Computed values

## ordered Zr0.25Ti0.75O2 [No. 8]
DFT-r2SCAN results
remark: doubtful: it includes the strain energy of another functional's geometry
E_f: -3.42 eV atom⁻¹

## AlB2N2P [No. 44]
MACE-MPA-0 (machine-learned potential) results
remark: without LO-TO splitting
top zone-centre optical mode: 776 1/cm

## YScGa4N6 [No. 8]
DFT-PBE results
computed maximum bandgap in the neighbourhood of the Fermi energy: 2.542 eV
computed occupied-unoccupied gap: 2.542 eV

## CrFeAl2 [No. 123], W(Cr) center, 1/8 substitution
SevenNet-0 (machine-learned potential) results
substitutional energy: -0.02 eV

## NbMo3S8 [No. 25], neutral Nb(Mo) center (site 3 of 3), 24-atom supercell
PBE+D3(BJ) results
average displacement of first-nearest-neighbor atoms away from the defect site: 0.030 Å
maximum atomic displacement in the host lattice: 0.033 Å

## KMgSb [No. 129], (100)-oriented surface, 14.5-Å-thick slab
vdW-DF-cx results
remark: doubtful: it includes the strain energy of another functional's geometry
surface energy: 0.59 J/m²

## Ta2NbGe6, film with its surfaces parallel to the (001) planes, t_film ≈ 14 Å, surface ∥ parent {0001}_hex, W replacing the outermost Ta
optB86b-vdW results
N(E) within ~0.2 eV of EF: 0.532 states/eV per atom

## alpha-quartz silica
DFT-PBE results
computed smallest valence-to-conduction band gap at the same k-point: 5.976 eV
expt.: SiO2 (P42/mnm): optical gap 8.75 eV (single crystal, 290 K, optical absorption threshold)

## IrCu7 [No. 123], neutral V(Ir) center, 32-atom supercell, Cu-rich conditions
DFT-PBEsol results
energy of formation: 1.29 eV

## 2H-molybdenum diselenide
GFN1-xTB (tight binding) results
remark: doubtful: it relaxed to a cell whose proportions differ from the given one's by over 8%
computed maximum bandgap in the neighbourhood of the Fermi energy: 1.032 eV
computed occupied-unoccupied gap: 1.032 eV
expt.: band gap 1.1 eV (n-type)

## C54 titanium digermanide [No. 70], Al(Ge) center, 1/24 substitution
DFT-PBEsol results
lattice parameter a: 4.985 Å
b-axis length: 8.520 Å
c: 8.760 Å
average distance from the dopant site to its 10 nearest neighbors: 2.764 Å
relative variation of the volume per atom: 0.140 %

## β-Si3N4 [P63/m], neutral N vacancy (site 1 of 2), 28-atom cell, Si-rich
DFT-PBE results
energy of formation: 3.65 eV

## Sn3SiGe2C2 [No. 156]
PET-OMat-S (machine-learned potential) results
remark: doubtful: the cell and its end members may not have kept one structure
Sn3SiGe4–Sn3SiC4 mixing energy (P3m1 endmembers as reference): 61.48 meV/atom

## Hg2AsI [R3m], neutral I vacancy, 28-atom cell, from the pure elements
PBE+SOC results
remark: doubtful: it includes the strain energy of another functional's geometry
energy of formation: 1.88 eV

## HfSnS4 [Pc]
DFT-PBEsol results
closest atom–atom distance: 2.508 Å

## α-cobalt [No. 194], Fe(Co) center, 1/36 substitution
DFT-PBEsol results
N(E) within ~0.4 eV of EF: 0.987 states/eV per atom
spin polarization P close to the Fermi level: -46.09 %
total magnetization of the cell: 58.01 μ_B
maximum local spin moment: 2.463 μ_B

## BiSbS3 [No. 160], nanosheet, 2L
r2SCAN+rVV10 results
remark: doubtful
ionization energy: 5.91 eV

## Sn3S2Se4, Bi(Sn) center (next to 3 S and 3 Se) in a sheet, 1/9 substitution
DFT-HSE06 results
ionization energy: 6.51 eV

## B3AlP2As2 [Cm]
GFN1-xTB (tight binding) results
cell volume per atom: 14.6 A^3/atom

## Ge2SiC [No. 156], Ga(Ge) center (next to 1 C), 1/18 substitution
DFT (LDA) results
N(E) within ~0.4 eV of EF: 0.144 states/eV per atom

## ordered Cd0.8Hg0.2Te [No. 82], In(Cd) center, 1/12 substitution
DFT-PBEsol results
lattice parameter a: 10.30 Å
c: 6.524 Å
average distance from the dopant site to its 4 nearest neighbors: 2.863 Å
relative variation of the volume per atom: 1.197 %

## LaIrSi3 [I4mm], (100) surface, 6.4 Å film
PET-OMat-S (machine-learned potential) results
surface energy: 1.20 J/m²

## KTl2Bi [No. 225], (110)-oriented surface, 11.5-Å-thick slab
revPBE results
N(E) within ~0.2 eV of EF: 0.251 states/eV per atom

## CsErS4 [No. 125]
MACE-MPA-0 (machine-learned potential) results
remark: not the ground state
elastic stiffness constant C44: 14.40 GPa
highest Γ-point phonon frequency of the simulation cell: 444.7 1/cm
VRH Poisson's ratio: 0.292
speed of sound (longitudinal, polycrystalline): 3.878 km/s
speed of sound (shear waves, polycrystal): 2.101 km/s
Debye temperature derived from elastic moduli: 236.4 K